| Formula | Symmetry | System | Method | Atomic volume [Å3/atom] | lab value |
|---|---|---|---|---|---|
| triclinic C₄H₁₂F₄O₂S₂Sn₂ | P1̄ | - | SevenNet-0+D3(BJ) (machine-learned potential) | 12.1 | volume = 11.90 Å³/atom (100 K, diffraction) |
| monoclinic MgSiAsP | C2 | chemically ordered, C2 | r2SCAN | 22.0 | - |
| Mg14Si5O24 | Pbam | +2% biaxial strain in the (001) plane | HSE06 | 10.0 | unstrained Mg14Si5O24 (Pbam): volume = 9.72 Å³/atom (diffraction) |
| alpha-NbPt₃ | - | (100)-plane biaxial strain: +1% | PET-MAD-S 1.6 (machine-learned potential) | 15.9 | unstrained NbPt3 (P21/m): volume = 15.35 Å³/atom (diffraction) |